Task: estimate the DFT-PBEsol result for L21 AlPd2Zr (remark: without LO-TO splitting).
Answer: highest Γ-point phonon frequency 243 cm⁻¹

Q: What does DFT-PBEsol give for ordered Ga0.5Al0.5P0.75As0.25 [P3m1] (remark: without LO-TO splitting)?
A: The highest Γ-point phonon frequency is 439 cm⁻¹.

Task: estimate the DFT-PBEsol result for cubic BAs [F-43m] (under an applied pressure of 5 GPa) (remark: without LO-TO splitting).
Answer: highest Γ-point phonon frequency 716 cm⁻¹
In experiments on BAs (zinc blende, F-43m) at ambient pressure, the highest zone-centre phonon is 698 cm⁻¹ (single crystal, 294 K, Raman spectroscopy).

Q: What does DFT-PBEsol give for α-LiAlO2 [R-3m] (remark: without LO-TO splitting)?
A: The highest Γ-point phonon frequency is 714 cm⁻¹.

Task: estimate the vdW-DF-C09 result for HfPtSi [F-43m] (remark: without LO-TO splitting).
Answer: highest Γ-point phonon frequency 273 cm⁻¹

Task: estimate the PET-OMAD-S (machine-learned potential) result for InBN2 [P-4m2] (remark: without LO-TO splitting).
Answer: highest Γ-point phonon frequency 890 cm⁻¹

Q: What does DFT-PBEsol give for zinc-blende InP [F-43m] (+1.5% uniaxial strain along [001]) (remark: without LO-TO splitting)?
A: The highest Γ-point phonon frequency is 295 cm⁻¹.
Experimentally, unstrained InP (zinc blende, F-43m) has a highest zone-centre phonon of 305 cm⁻¹ (single crystal, 300 K, Raman scattering).

Q: What does DFT-PBEsol give for ordered Sc0.5Al0.5N [R3m] (remark: without LO-TO splitting)?
A: The highest Γ-point phonon frequency is 686 cm⁻¹.